Calculated properties

Pb2Sn2Se2STe [Cm] by PBEsol → wavenumber of the lowest-lying optical phonon at the Brillouin zone centre (negative if imaginary) 30.90 1/cm
Sc$_{3}$Pd$_{2}$Ni [P4/mmm], -2% uniaxial strain along [110] by OFR2 → DOS near E$_{F}$ (about ±0.2 eV) 0.605 states/eV per atom, applied uniaxial stress (σ > 0 for tension) -2.453 GPa
VPdSi [P63/mmc] by r2SCAN → crystallographic density D$_{x}$ 7.256 g/cc, mean nearest-neighbor separation 2.542 Å, unit-cell parameter a 4.207 Å, lattice parameter c 5.538 Å, ⟨d$_{NN}$⟩ (Pd site, 7-fold coordination) 2.631 Å
Mg3Y2La [P4/mmm], on the lattice of Mg3Y2Sc by PBEsol+SOC → DOS near E$_{F}$ (about ±0.2 eV) 1.020 states/eV per atom
InGaSe$_{2}$ [R3m], on the lattice of InAlSe2 by r2SCAN → DOS near E$_{F}$ (about ±0.2 eV) 0.103 states/eV per atom
Al4CO4 [Cmc21], +1% uniaxial strain along [010] by PET-MAD-S 1.6 (machine-learned potential) → average volume per atom 12 Å^3/atom; vs experimental value: unstrained Al4CO4 (Cmc21): volume = 12.46 Å³/atom (diffraction)
LiVN$_{2}$ [I$\bar{4}$2d] by r2SCAN → wavenumber of the lowest-lying optical phonon at the Brillouin zone centre (negative if imaginary) 279.7 1/cm, one-third of the trace of the high-frequency dielectric tensor 8.536, n$_{∞}$ (orientational average) 2.922, n$_{e}$ − n$_{o}$ 0.428
K$_{2}$HSI [P2$_{1}$/m] by PET-MAD-S 1.6 (machine-learned potential) → bulk elastic modulus 14 GPa
Rh$_{3}$PtAl$_{4}$ [Pmmm] by PET-OMat-S (machine-learned potential) → bulk elastic modulus 187 GPa
Mg3CdGe8 [R-3m] by PBEsol → wavenumber of the lowest-lying optical phonon at the Brillouin zone centre (negative if imaginary) 15.23 1/cm
Ta2SiGe3 [Cm] by PET-OMAD-S (machine-learned potential) → average volume per atom 16 Å^3/atom
Al$_{2}$B$_{2}$P$_{3}$As [P3m1], +1.5% shear strain between [0001] and [11-20] by HSE06 → computed minimum vertical band gap 0.986 eV, E$_{strain}$ 0.559 meV per atom, shear stress τ 0.733 GPa